Simulation summary

Within HSE, Al6AsP5 in R3 is found to have a photon energy at which the absorption coefficient reaches 10 μm⁻¹ of 4.076 eV, a 589 nm reflectivity of 23.62 %, a refractive index at 589 nm of 2.891, an extinction coefficient k at 589 nm of 0.000 and an extinction coefficient k at 193 nm of 3.060.
Within SOGGA, a neutral Mo-on-Nb antisite (site 1 of 2) in TaNb2MoCo12 in I4mm (32-atom cell, from the pure elements) (remark: doubtful: it includes the strain energy of another functional's geometry) is found to have an E_form of 0.67 eV.
Zr2Co2Al in Immm was studied in AM05, where its electronic DOS in a window of about ±0.4 eV centered on the Fermi energy equals 0.929 states/eV per atom.
PtZr3 in Pm-3n, No. 223 was studied in LDA, where its electronic DOS in a window of about ±0.4 eV centered on the Fermi energy equals 1.104 states/eV per atom.
Within r²SCAN, Hf substituting for Zr in ZrAgIn2 in P4/mmm (1 in 8) (remark: doubtful) is found to have a substitutional energy of 0.58 eV.
In the lab, undoped BaNb2O6 (C2221) shows a band gap of 3.77 eV (powder, diffuse reflectance). Ruthenium substituting for niobium in barium metaniobate in Pbam, No. 55 (sublattice concentration 1/8) was studied in HISS, where its calculated widest band gap in the vicinity of the Fermi level equals 3.530 eV, its calculated gap between the highest occupied and lowest unoccupied levels equals 3.530 eV, its total spin moment per cell equals 3 Bohr magnetons and its maximum local spin moment equals 1.814 Bohr magnetons.
Bromine substituting for tellurium (site 1 of 3) in a sheet of Pt4S2Se3Te3 (sublattice concentration 1/6) was studied in rVV10, where its substitutional energy equals -0.16 eV.
Within MS-B86bl, Zr substituting for Sc (site 2 of 3) in Sc3HfC2Sb2 in P3m1 (1 in 12) (remark: doubtful: it includes the strain energy of another functional's geometry) is found to have a substitutional energy of -0.18 eV.
Hafnium substituting for titanium (site 1 of 3) in Pt5Ti5Ge2Si3 in Imm2, No. 44 (10% Hf doping) was studied in HSE, where its calculated widest band gap in the vicinity of the Fermi level equals 1.700 eV and its calculated gap between the highest occupied and lowest unoccupied levels equals 1.700 eV.
A neutral boron vacancy (site 3 of 3) in trigonal Fe3B7O13Cl boracite (supercell of 48 atoms) was studied in GGA-PBEsol, where its total spin moment per cell equals 27 Bohr magnetons and its maximum local spin moment equals 3.538 Bohr magnetons.
Within GGA-PBEsol, CdPb4S5 in I4/m, No. 87 (remark: without LO-TO splitting) is found to have a maximum zone-center phonon frequency (no LO-TO splitting) of 227 cm^-1.
Within r2SCAN+rVV10, chlorine substituting for sulfur (site 2 of 3) in Pt2V2S3Se5 in Cm, No. 8 (sublattice concentration 1/6) (remark: doubtful: it includes the strain energy of another functional's geometry) is found to have a substitutional energy of -0.04 eV.
Within MACE-MPA-0 (machine-learned potential), KRbSb2S4 in C2, No. 5 is found to have an E_f of -0.74 eV per atom.
Within GGA-PBEsol, the CuAg7(100) surface in Cmmm, No. 65 (19.4 Å thick layer) is found to have a surface formation energy of 1.25 J/m2.
PoBiBr in P3m1, No. 156 was studied in MS0, where its electron effective mass m* equals 0.13 m0.
Lead substituting for tantalum in 2H-tantalum(IV) sulfide in P6_3/mmc, No. 194 (sublattice concentration 1/8) was studied in rev-vdW-DF2 (remark: doubtful: the cells may differ in a second way, such as a distortion that only some of them made, so their differences needn't come from the stated change), where its electronic DOS in a window of about ±0.4 eV centered on the Fermi energy equals 0.605 states/eV per atom.